Simulation summary

Calculations on Mg2Zn4Se4STe (Cm, monoclinic) with MACE-MPA-0 (machine-learned potential) yield a volume of 25 Å³ per atom.
With PBEsol, we obtain for Ca3Pd2 (P4/mbm, tetragonal) a volume of 24 Å³ per atom.
With PBEsol, we obtain for SrYPd2 (Pm) (remark: doubtful: it relaxed to a cell whose proportions differ from the given one's by over 8%) a volume of 24 Å³ per atom.
With HSE06, we obtain for Ta2Ru2GaAl (Amm2, orthorhombic) a volume of 15 Å³ per atom.
With PBEsol, we obtain for CrRh2 (I4/mmm, tetragonal) a volume of 13 Å³ per atom.
In the lab, Y2Ge2O7 (P41212) shows a volume of 13.02 Å³/atom (diffraction). With MACE-MPA-0 (machine-learned potential), we obtain for Y2Ge2O7 (C2/m, monoclinic) a volume of 15 Å³ per atom.
With PBEsol, we obtain for Au4In3SbO8 (R-3m, rhombohedral) a volume of 15 Å³ per atom.
Calculations on MoFePtNi (I-4m2, tetragonal) with EAM (force field) yield a volume of 13 Å³ per atom.